Computed values

WC run on ordered Ta0.25Nb0.75(110) surface (Fm-3m, #225), 11.7 Å film finished: work function = 4.9 eV
DFT-PBE run on Co (Fm-3m), (001) surface, 19.4 Å film finished: work function = 4.6 eV [measured: Co (fcc, Fm-3m): work function 5 eV]
DFT (LDA) run on Ta2AsP, (010) film, about 8 Å thick ({100} on the underlying tetragonal axes) finished: work function = 4.9 eV
DFT-PBEsol run on Ta2C, (10-10) film, about 8 Å thick, with W for the outermost Ta finished: work function = 4.1 eV
DFT-PBE run on ZrS(110) surface (P4/nmm, #129), 5.1 Å film finished: work function = 3.2 eV
DFT-PBEsol run on K2PtSi2(11-20) surface (P-3m1, #164), 8.6 Å film finished: work function = 3.5 eV
DFT-PBEsol run on ordered W0.5Mo0.5Si2(010) surface (Cmmm, #65), 11.8 Å film finished: work function = 4.6 eV
DFT-PBEsol run on VTaC2(10-10) surface (R-3m, #166), 4.4 Å film finished: work function = 4.1 eV
DFT-r2SCAN run on TiAl (P-3m1), (10-10) surface, 7.7 Å film finished: work function = 4.0 eV
DFT (LDA) run on O3-LiMoO2(11-20) surface, 4.1 Å film finished: work function = 3.2 eV
DFT-PBE run on β-Nb3Br8, two-dimensional structure, 1 layer finished: work function = 4.4 eV
r2SCAN+rVV10 run on IrNiGeSi(110) surface (Pmm2, #25), 6.8 Å film finished: work function = 4.8 eV
rev-vdW-DF2 run on WC-type MoN(11-20) surface (P-6m2, #187), 7.1 Å film finished: work function = 4.4 eV [measured: MoN (phase not stated): work function 5.33 eV (capacitor top electrode material)]
DFT (LDA) run on Co3Ni2Si10(001) surface (C2/m, #12), 8.0 Å film finished: work function = 5.2 eV
BLYP run on Fe2CoNi(110) surface (P4/mmm, #123), 6.1 Å film finished: work function = 4.3 eV
optB88-vdW run on collapsed tetragonal CaFe2As2(100) surface, 5.9 Å film (remark: doubtful) finished: work function = 4.2 eV [measured: CaFe2As2 (122-type iron arsenide, I4/mmm): work function 2.7 eV ((001) face, photoemission spectroscopy)]
DFT (LDA) run on AgIn, film with its surfaces parallel to the (100) planes, about 7 Å thick (on the ordered crystal's own axes), with Al for the outermost In finished: work function = 4.5 eV
optB88-vdW run on NbSe2 (P63/mmc), sheet, 1 layer finished: work function = 5.7 eV [measured: NbSe2 (P63/mmc): work function 5.9 eV]
DFT-r2SCAN run on LuNi2B2C(100) surface (I4/mmm, #139), 3.4 Å film finished: work function = 4.6 eV
DFT-PBEsol run on marcasite-type CuSe2(100) surface, 9.9 Å film finished: work function = 5.0 eV
rev-vdW-DF2 run on TaWGe2Si2, (100) film, about 8 Å thick (on the ordered crystal's own axes), with Pt for the outermost Ge finished: work function = 5.1 eV
PBE+SOC run on Cs, film with its surfaces parallel to the (110) planes, about 8 Å thick, with Rb for the outermost Cs finished: work function = 0.8 eV
DFT-r2SCAN run on Ca2CuO3(010) surface (Immm, #71), 3.8 Å film finished: work function = 4.0 eV
DFT-PBEsol run on Rh3Te4(001) surface (C2/m, #12), 17.8 Å film finished: work function = 4.8 eV